Computed values

crystal  space group  theory  remark  formation energy [eV atom⁻¹]  experiment
trigonal CdMg3Se8Zn4  P3m1  vdW-DF3-opt1  doubtful: it includes the strain energy of another functional's geometry  -0.91  -
tetragonal In5ZnZr4  P4/mmm  r2SCAN meta-GGA  -  -0.30  -
tetragonal In2Ni9Zn  P4/mmm  r2SCAN meta-GGA  doubtful: it includes the strain energy of another functional's geometry  -0.06  -
monoclinic C2H5F6N2As  P21/c  PET-MAD-S 1.6+D3(BJ) (machine-learned potential)  -  -1.20  -
monoclinic Au2CO3  P21/m  DFT-LDA  doubtful: it includes the strain energy of another functional's geometry  -0.58  -
CoNi2Sn8  P-1  MACE-MPA-0 (machine-learned potential)  -  -0.05  -
hexagonal AsPdSr  P-6m2  HSE06 hybrid DFT  -  -1.12  -
hexagonal C2TaTi2  P63/mmc  DFT-LDA  doubtful: it includes the strain energy of another functional's geometry  -0.70  -
cubic Ga2Np  Fd-3m  r2SCAN meta-GGA  -  -0.43  -
tetragonal CoGe2Ni2Ti  P4mm  PET-OMat-S (machine-learned potential)  -  -0.30  -
cubic MnPt12Zn3  Im-3m  r2SCAN meta-GGA  -  -0.41  -
orthorhombic CdHgMgS3  C2221  PET-OMat-S (machine-learned potential)  -  -0.73  -
orthorhombic AlCu3  Pmmn  SevenNet-0 (machine-learned potential)  -  -0.20  AlCu3 (phase not stated): formation enthalpy = -16.8 kcal/mol (298 K)
trigonal Cu2Ni  P-3m1  HSE06 hybrid DFT  doubtful: it includes the strain energy of another functional's geometry  0.09  -
cubic Cs2F6LiRh  Fm-3m  r2SCAN meta-GGA  -  -2.63  -
hexagonal AuIn2IrMg4  P-6m2  mBEEF  -  -0.42  -
monoclinic C10Cl4N4S4  P21/c  rVV10  -  0.05  -
cubic CeNi  Pm-3m  RPA@r2SCAN  doubtful: it includes the strain energy of another functional's geometry  -0.16  CeNi (Cmcm): formation enthalpy = -60.6 kJ/mol (powder, high-temperature direct synthesis calorimetry)
tetragonal O6SeY2  I-42m  AM05  -  -2.14  -
Zr2SnS6  P-3m1  r2SCAN meta-GGA  doubtful: it includes the strain energy of another functional's geometry  -1.38  -
tetragonal Al4CoIrNi2  I4mm  PET-OMat-S (machine-learned potential)  -  -0.69  -
orthorhombic Ba2Ca2LiZn  Amm2  r2SCAN-L  doubtful: it includes the strain energy of another functional's geometry  -0.07  -
AlB2-type B2Ta  P6/mmm  DFT-LDA  -  -0.71  formation enthalpy = -209.3 kJ/mol (298 K)
cubic CoW  Pm-3m  DFT (PBEsol)  not the ground state  0.31  -